Simulation summary

[r2SCAN+U] Ni₂InO₄ (space group Fd3̄m): unscreened Drude plasma frequency ħω_p = 1.78 eV, first (lowest) plasmon energy = 1.22 eV, spectral width of the transmission window above the plasmon = 0.15 eV, average interband contribution to Im(ε) in the 800–2500 nm range = 5.6
[r2SCAN+rVV10] CeAg₂Se₃ (space group P2₁/m): ⟨q_Bader⟩(Ag) = 0.34 e, ⟨q_Bader⟩(Ce) = 1.81 e, ⟨q_Bader⟩(Se) = -0.83 e
[r2SCAN+rVV10] Rb₃PaPu₂Se₆ (space group C2/m): Pa-projected spin moment magnitude from a calculation with spin-orbit coupling = 1.01 μ_B, Pu-projected spin moment magnitude from a calculation with spin-orbit coupling = 4.92 μ_B, total spin magnetization with SOC = 11.63 μB per formula unit
[DFT-r2SCAN] Ni2Pt2SnSi (space group P4mm): wavelength of the dip in reflectivity = 460 nm, R at the reflectance dip = 45 %
[DFT-r2SCAN] RbCeAlS₄ (space group P2₁/m): r2SCAN E_g w/o SOC = 0.58 eV
[DFT-r2SCAN] Mg₂InNbO₆ (space group R3): ⟨q_Bader⟩(Mg) = 1.76 e, ⟨q_Bader⟩(In) = 1.97 e, ⟨q_Bader⟩(Nb) = 2.87 e, ⟨q_Bader⟩(O) = -1.39 e
[DFT-HSE06] D03-type vanadium-gallium: calculated bandgap energy = 0.79 eV; vs observed: V3Ga (Pm-3n): band gap 0 eV (a metal, no gap)
[r2SCAN+rVV10] Gd2PbAt2 (space group P-3m1): conduction-band effective mass parallel to the ab plane = 0.28 mₑ, electron effective mass along [001] = 1.2 mₑ
[DFT-r2SCAN] KSrB₅O₉ (space group P2₁/c): K 3p PDOS per atom integrated over occupied states = 6.0, band center ε_3p − E_VBM of occupied K states = -11.05 eV, B 2p PDOS per atom integrated over occupied states = 1.1, band center ε_2p − E_VBM of occupied B states = -5.05 eV, O 2p PDOS per atom integrated over occupied states = 5.0, band center ε_2p − E_VBM of occupied O states = -2.93 eV
[DFT-r2SCAN] AuZn6Ga (space group P-1): V/N = 15.8 Å³ per atom
[DFT-r2SCAN] La₂PdAuGe₂ (space group P6̄m2): wavelength of the dip in reflectivity = 540 nm, R at the reflectance dip = 30 %
[DFT-r2SCAN] PmDyV₂O₈ (space group I4̄m2): m_h* (ab plane) = 3.6 mₑ, hole mass parallel to the c-axis = 7.1 mₑ
[r2SCAN+U] RbRa₂Ni₂F₉ (space group R3m): Ni-projected spin moment magnitude from a calculation with spin-orbit coupling = 1.72 μ_B
[DFT-r2SCAN] Sc₁₁Mg₉Ag₄ (space group Cmmm): net magnetization = 0.00 μ_B/atom
[r2SCAN+rVV10] Sr4PdBi2Sb2 (space group C2/m): DOS at E_F with SOC = 0.10 per eV per atom
[DFT-r2SCAN] ScZn₈ (space group I4/mmm) (remark: elastically unstable): elastic constant C11 = 96.2 GPa, elastic constant C12 = 101 GPa, elastic constant C13 = 68.9 GPa, elastic constant C33 = 133 GPa, elastic constant C44 = 48.7 GPa, elastic constant C66 = 33.6 GPa
[DFT-r2SCAN] Sc3MnIr4 (space group P4/mmm): shortest Mn–Ir distance = 2.68 Å, shortest Sc–Ir distance = 2.76 Å
[r2SCAN+U+rVV10] NaMnBr₄ (space group C2/c): energy above hull (E_hull) = 60 meV/atom, mass density = 3.96 g cm⁻³
[DFT-HSE06] C9H9Cl3 (space group P-1): calculated bandgap energy = 4.94 eV
[DFT-r2SCAN] YIr₃Si₂ (space group Imma): zz component of the Y electric-field-gradient tensor in its principal axis system = 3.25 ×10²¹ V/m², asymmetry parameter η of the Y EFG tensor = 0.89, zz component of the Si electric-field-gradient tensor in its principal axis system = -3.24 ×10²¹ V/m², asymmetry parameter η of the Si EFG tensor = 0.71
[DFT-r2SCAN] CoGe2 (space group Pnnm): B_0 = 110 GPa
[r2SCAN+U] Ag3NiBr2F6 (space group C2/m): mean Ag Bader volume = 17.4 Å³, mean Ni Bader volume = 7.4 Å³, mean Br Bader volume = 27.3 Å³, mean F Bader volume = 13.9 Å³
[r2SCAN+rVV10] Cs2Se2O5 (space group Cm): electron density-of-states effective mass = 3.9 mₑ, effective conduction band density of states (300 K) = 1.9e+20 per cm³, energy of the next conduction band above the lowest one = 0.70 eV, hole effective mass m_p* = 5.9 mₑ, effective hole mass for density of states calculations = 5.6 mₑ, 300 K effective density of valence-band states N_V = 3.3e+20 per cm³
[r2SCAN+rVV10 shifted to the HSE06 gap] C₁₁H₂₁AuCl₄N₂ (space group Cmc2₁): n_∞ = 1.77, ε_∞ = 3.12, 589 nm refractive index = 1.84, zero-frequency electronic birefringence Δn(0) = 0.120, Δn(589 nm) = 0.208, energy at which direct absorption first reaches 1 per micrometre = 2.64 eV
[r2SCAN+rVV10] Y₆ScTe₈ (space group Fm3̄m): optical reflectivity R at 450 nm = 24 %, optical reflectivity R at 550 nm = 16 %, optical reflectivity R at 633 nm = 13 %, optical reflectivity R at 650 nm = 14 %
[r2SCAN+U+rVV10] Tl₃MnCl₆ (space group P1̄): hole effective mass m_h* at 8° to the [110] axis = 0.95 mₑ, hole mass 20° off the bc-plane normal = 1.8 mₑ
[DFT-r2SCAN] Be4MnSe5 (space group I-4): Curie-Weiss temperature θ_CW = -14 K
[DFT-r2SCAN] Na₂MgPt₂O₆ (space group C2/m): Pt 5d PDOS per atom integrated over occupied states = 7.7, band center ε_5d − E_VBM of occupied Pt states = -3.45 eV, O 2p PDOS per atom integrated over occupied states = 5.0, band center ε_2p − E_VBM of occupied O states = -3.34 eV
[DFT-r2SCAN] Sc₃Co₂Ge₃ (space group Cmcm): largest sphere-integrated spin magnetic moment = 1.07 μ_B, E(best non-AM order) − E(best AM order) = -24 meV per magnetic atom
[DFT-r2SCAN] Ni14IrSn (space group Amm2): net magnetization = 0.61 μ_B/atom
[DFT-r2SCAN] MnRh3S4 (space group P-43m): zz component of the S electric-field-gradient tensor in its principal axis system = -6.68 ×10²¹ V/m², asymmetry parameter η of the S EFG tensor = 0.09, S quadrupolar coupling magnitude = 11.2 MHz, highest S NQR frequency = 5.61 MHz
[DFT-r2SCAN] BaBiO₃ (barium bismuthate) (space group R3): mean Ba Bader volume = 25.0 Å³, mean Bi Bader volume = 16.6 Å³, mean O Bader volume = 16.4 Å³